Simulation summary

Calculations on S3SeTaW [Pm, no. 6] with vdW-DF2 yield a volume of 21.7 Å³/atom.
Calculations on a neutral gold antisite on the titanium site (AuTi) (8-fold site) in AlAu2InPd2Ti2 [P-4m2, no. 115] (pure-element reservoirs, 32-atom supercell) with HSE06 hybrid DFT (remark: doubtful: it includes the strain energy of another functional's geometry) yield a formation energy of 1.34 eV.
Calculations on the copper tin sulfide Cu2SnS3 [Cmc2_1, no. 36] with r2SCAN meta-GGA yield a volume of 20.0 Å³/atom. As measured, Cu2SnS3 (Cc) has a volume of 20.06 Å³/atom (293 K, diffraction).
Calculations on the bismuth indium oxide BiInO3 [R3c, no. 161] with MACE-MPA-0 (machine-learned potential) yield a volume of 15.0 Å³/atom. Measurements on BiInO3 (Pna21) find a volume of 13.99 Å³/atom (diffraction).
With MACE-MPA-0 (machine-learned potential), we obtain for a bromine-for-tellurium substitution (BrTe) (4-fold site) in thallium telluride Tl2Te3 [C2/m, no. 12] (1 in every 18 substituted) a substitution energy of -0.52 eV.
Calculations on Cl4I2K2Mn [I4/mmm, no. 139] with N12 yield a volume of 30.7 Å³/atom.
With DFT (PBEsol), we obtain for a magnesium-for-indium substitution (MgIn) (next to 3 As, 2 In and 1 Sb) in AsIn3Sb2 [P1, no. 1] (1 in every 18 substituted) (remark: doubtful) a density of states within about 0.4 eV of the Fermi level of 0.350 states/eV per atom.
Calculations on the (110) face of thallium zirconium telluride Tl4ZrTe4 [C2/m, no. 12] (16.2 Å thick film) with r2SCAN meta-GGA yield a surface energy of 0.29 J/m2.
Calculations on Co5Pd intermetallic [P4/mmm, no. 123] with MEAM (force field) yield a shear modulus (Hill average) of 101.5 GPa, a Young's modulus (Hill average) of 263.3 GPa, an elastic constant C11 of 360.4 GPa, an elastic constant C12 of 133.3 GPa, an elastic constant C13 of 160.4 GPa and an elastic constant C33 of 313.5 GPa.
Calculations on a nitrogen-for-oxygen substitution (NO) (site 1 of 7) in thorium tantalum oxide ThTa2O7 [C2/m, no. 12] (1 in every 28 substituted) with r2SCAN meta-GGA yield a net spin moment of the cell of 1 μB and a largest spin moment on one atom of 0.659 μB.
Calculations on the (010) face of hafnium manganese oxide HfMnO4 [P2/c, no. 13] (5.1 Å thick film) with DFT (PBEsol) (remark: not the ground state) yield an ionization energy of 6.71 eV.
Calculations on the (10-10) face of LaCuGa intermetallic [P-62m, no. 189] (12.2 Å thick film) with r2SCAN+SOC yield a work function of 2.72 eV.